Calculated properties

LuF3 (P-3m1), (11-20) surface, 3.9 Å film / DFT-PBEsol / EA: 2.23 eV
GaBAs2 (R3m), (11-20) facet, 3.7 Å film / DFT-PBEsol / EA: 4.13 eV
MoSeTe (P63mc), two-dimensional structure, 2 layers / DFT (LDA) (remark: doubtful) / EA: 5.05 eV
zinc-blende GaP (F-43m), (1 1 0) facet, 9.6 Å film / PBE0@PBE / EA: 3.87 eV [measured: electron affinity 3.74 eV ((110) face, photoemission ionisation energy less the band gap)]
Rb2O (R-3m), (10-11) facet, 10.9 Å film / DFT-PBEsol / EA: 1.39 eV
YScAlN3 (P3m1), (11-20) facet, 6.4 Å film / DFT (r2SCAN) / EA: 1.69 eV
hexagonal GeO2, (0001) facet, 9.5 Å film / hybrid DFT (HSE06) / EA: 4.36 eV
Cd2HgS2Se (P3m1), (11-20) facet, 8.5 Å film / BLYP / EA: 4.03 eV
In2GaAs2Sb (P3m1), (11-20) facet, 4.3 Å film / DFT-PBEsol / EA: 3.74 eV
β-Si3N4, (0001) facet, 4.4 Å film / DFT (LDA) / EA: 4.81 eV [measured: Si3N4 (amorphous): electron affinity 2.1 eV]
BP (R-3m), (11-20) facet, 8.1 Å film / r²SCAN+D3(BJ)-ATM / EA: 5.04 eV
HfO2 (P42/nmc), (1 0 0) facet, 7.1 Å film / DFT (r2SCAN) / EA: 1.79 eV [measured: HfO2 (phase not stated): electron affinity 2.5 eV]
GaAlN2 (P-4m2), (100) surface, 14.1 Å film / DFT (LDA) / EA: 3.87 eV
vacancy-ordered double perovskite Cs2TeCl6, (1 1 1) facet, 12.5 Å film / hybrid DFT (HSE06) / EA: 3.08 eV
SnGeO4 (P21/c), (001) surface, 9.8 Å film / DFT-PBEsol / EA: 6.69 eV
r-BN (R3m), sheet, 4 layers / DFT (LDA) (remark: doubtful) / EA: 1.94 eV [measured: BN (cubic, F-43m): electron affinity -0.3 eV]
Al3BP4, two-dimensional structure / DFT-PBEsol / EA: 3.94 eV
AlB3P2As2 (R3m), (11-20) surface, 8.5 Å film / DFT-PBEsol / EA: 4.80 eV
ordered Hf0.5Ti0.5O2 (Pmn21), (1 0 0) facet, 3.9 Å film / DFT-PBE / EA: 3.24 eV
ordered GaTe0.5Se0.5 (Cm), two-dimensional structure, 2 layers / DFT (LDA) (remark: doubtful) / EA: 4.56 eV
Y2O3, thin (100)-oriented layer, about 11 Å thick / DFT-PBEsol / EA: 1.63 eV
Bi2Te3 (R-3m), two-dimensional structure, 3 layers / PBE+D3(BJ) / EA: 4.44 eV [measured: Bi2Te3 (R-3m): electron affinity 5.2 eV]
InGa2Sb3 (Imm2), (0 1 0) facet, 13.5 Å film / PBE+D3(BJ) / EA: 3.98 eV
1T-PtSe2 (P-3m1), sheet, 2 layers / DFT (LDA) / EA: 4.89 eV